ordered Ge$_{2.5}$Si$_{0.5}$N$_{4}$ (space group R$\bar{3}$m, rhombohedral) was studied in PET-MAD-S 1.6 (machine-learned potential), where its cell volume per atom equals 9.6 Å^3/atom.
ordered Ga$_{0.5}$Al$_{0.5}$N (space group P3m1, trigonal) (+2% biaxial strain in (0001), no Poisson relaxation) was studied in PBE, where its average distance from each atom to its closest neighbor equals 1.945 angstrom, its minimum first-shell coordination distance d$_{min}$ of Al equals 1.920 angstrom and its longest Al–X distance (X = first-shell neighbor) equals 1.954 angstrom.
YFeTe3 (space group Pm-3m) was studied in PBE, where its ρ$_{calc}$ equals 6.379 g/cm3, its average distance from each atom to its closest neighbor equals 2.793 angstrom, its a equals 5.159 angstrom and its mean distance between the yttrium site and the 12 closest atoms equals 3.648 angstrom.
ordered Si$_{0.125}$Ge$_{0.875}$ (space group P3m1, trigonal) (-1.5% strain applied along the [0001] axis) was studied in PET-OMAD-S (machine-learned potential), where its total energy per atom referenced to zero strain equals 2.058 meV per atom and its uniaxial stress (+ tensile, − compressive) equals -1.991 GPa.
Within PBE, Ta2O5 (space group Cmmm) (+1% biaxial strain in the (100) plane) is found to have a harmonic average of the effective mass of holes over crystal directions of 2.293 m0, a total energy per atom referenced to zero strain of 3.906 meV per atom and a mean in-plane normal stress in the tension-positive convention of 4.563 GPa.
As measured, LiFeP2O7 (P21) has an ordered moment of 4.6 μB (for Fe, at 1.5 K). LiFeP2O7 (space group P21) was studied in PBE+U, where its largest local spin magnetic moment μ$_{spin}$ equals 4.234 μB.
rock-salt LaTe was studied in LDA (remark: without LO-TO splitting), where its highest Γ-point phonon frequency equals 161 cm⁻¹.
Within PBEsol, ordered Hf$_{0.2}$Zr$_{0.8}$O$_{2}$ (space group I4/mmm, tetragonal) (-0.75% equibiaxial strain in (001)) is found to have a cell volume per atom of 10.7 Å^3/atom.
Within MACE-MPA-0 (machine-learned potential), Mo2RuCo (space group P4/mmm) (on the lattice of Ta2RuCo) is found to have a lowest q = 0 optical phonon frequency ν$_{opt}$ (minus sign if imaginary) of -104.3 cm⁻¹.
Na$_{2}$Hg$_{2}$CTe (space group P$\bar{6}$m2, hexagonal) was studied in PW91 (remark: doubtful: it relaxed to a cell whose proportions differ from the given one's by over 8%), where its calculated energy band gap equals 0.00 eV.
magnesium manganese aluminum sulfide (Mg$_{2}$Mn$_{3}$AlS$_{8}$) (space group R$\bar{3}$m, rhombohedral) was studied in revPBE (remark: doubtful: it includes the strain energy of another functional's geometry), where its ΔE$_{f}$ equals -0.75 eV per atom.
Within PBEsol+D3(BJ), elpasolite Cs$_{2}$LiLaCl$_{6}$ (space group Fm$\bar{3}$m, cubic) (remark: without LO-TO splitting) is found to have a highest Γ-point phonon frequency of 298 cm⁻¹.
Within PBE, a sheet of GaTe is found to have an a of 4.132 angstrom, an average distance from each atom to its closest neighbor of 2.587 angstrom, a thickness t measured between outermost atomic centres of 5.019 angstrom, a minimum first-shell coordination distance d$_{min}$ of Ga of 2.470 angstrom and a longest Ga–X distance (X = first-shell neighbor) of 2.705 angstrom.
Cs₄HFBr₂ (space group No. 65) (ε_biax = -3.6% in the (010) plane, all other strains zero) was studied in PBE, where its m$_{e}$* equals 0.69 m0.
lanthanum palladium copper antimonide (La$_{2}$PdCuSb$_{4}$) (space group P$\bar{4}$m2, tetragonal) was studied in PBE, where its calculated energy band gap equals 0.00 eV.
Al$_{3}$AsSb$_{2}$ (space group P3m1, trigonal) was studied in PBEsol, where its harmonic average of the effective mass of holes over crystal directions equals 0.181 m0, its shear modulus (VRH average) equals 31.10 GPa, its E$_{Hill}$ equals 79.15 GPa, its elastic modulus C$_{11}$ equals 104.0 GPa and its elastic modulus C$_{12}$ equals 36.43 GPa.
Within PBE, Ag$_{3}$CuIn$_{8}$ intermetallic (space group C222, orthorhombic) (-1.6% strain applied along the [100] axis) is found to have a cell volume per atom of 22.6 Å^3/atom.
ordered Hf$_{0.5}$Zr$_{0.5}$O$_{2}$ (space group P$\bar{4}$m2, tetragonal) (-1.5% equibiaxial strain in (001)) was studied in PET-OMat-S (machine-learned potential) (remark: without LO-TO splitting), where its highest Γ-point phonon frequency equals 671 cm⁻¹.
Mg$_{2}$TiGeO$_{6}$ (space group R3, rhombohedral) (-1% equibiaxial strain in (0001)) was studied in GLLB-SC, where its calculated energy band gap equals 5.89 eV.
Experimentally, NiGe (Pnma) has a volume of 13.40 Å³/atom (diffraction). Within MACE-MPA-0 (machine-learned potential), MnP-type NiGe is found to have a cell volume per atom of 13.7 Å^3/atom.
GeSSe (space group C2) was studied in PET-OMAD-S (machine-learned potential), where its B$_{0}$ equals 51 GPa.
Within vdW-DF-C09, fcc Sb (space group Fm-3m) is found to have a N(E) within ~0.2 eV of E$_{F}$ of 0.703 states/eV per atom and an average Fermi velocity of 13.61 10⁵ m/s.
Ca3WO6 (space group P21/c) (+1.6% biaxial strain in the (001) plane) was studied in PBE, where its calculated smallest direct gap equals 3.271 eV.
Within PBE, scandium gallium aluminum oxide (ScGa$_{2}$AlO$_{6}$) (space group R3, rhombohedral) (in the ScIn$_{2}$AlO$_{6}$ lattice) is found to have a B$_{0}$ of 115 GPa.
Experimentally, ScCuS2 (P3m1) has a band gap of 2.05 eV (powder, diffuse reflection spectroscopy). Within HSEsol, ScCuS2 (space group P3m1) is found to have a calculated energy band gap of 1.79 eV.
sodium manganese hydride (NaMnH$_{3}$) (space group Pm$\bar{3}$m, cubic) (-1.5% equibiaxial strain in (111)) was studied in MS2 (remark: not the ground state), where its largest local spin magnetic moment μ$_{spin}$ equals 3.957 μB.
Within PET-OMat-S+D3(BJ) (machine-learned potential), TeSe (space group P3$_{2}$21, trigonal) (-1.6% equibiaxial strain in (0001)) is found to have a lowest q = 0 optical phonon frequency ν$_{opt}$ (minus sign if imaginary) of 41.62 cm⁻¹.
InOBr (space group Pmmn, orthorhombic) (+1.5% strain applied along the [010] axis) was studied in PBE+D3(BJ), where its total energy per atom referenced to zero strain equals 1.205 meV per atom and its uniaxial stress (+ tensile, − compressive) equals 1.226 GPa.
In$_{2}$AlP$_{2}$Sb (space group Imm2, orthorhombic) (+1% strain applied along the [001] axis) was studied in PBEsol (remark: doubtful: the gap is so narrow that the bands may be inverted), where its harmonic average of the effective mass of holes over crystal directions equals 0.087 m0.
ordered Sc$_{0.5}$In$_{0.5}$N (space group R$\bar{3}$m, rhombohedral) was studied in rev-vdW-DF2, where its m$_{e}$* equals 0.39 m0.
Within HSE06@PBE, cadmium zinc tungsten oxide (CdZnW$_{2}$O$_{8}$) (space group P2, monoclinic) is found to have a calculated energy band gap of 4.72 eV.
TiTa intermetallic (space group Cmmm, orthorhombic) (-0.8% strain applied along the [100] axis) was studied in PBEsol, where its a equals 3.203 angstrom, its b-axis lattice constant equals 4.607 angstrom, its c equals 4.611 angstrom, its ρ$_{calc}$ equals 11.17 g/cm3, its average distance from each atom to its closest neighbor equals 2.806 angstrom and its minimum first-shell coordination distance d$_{min}$ of Ti equals 2.806 angstrom.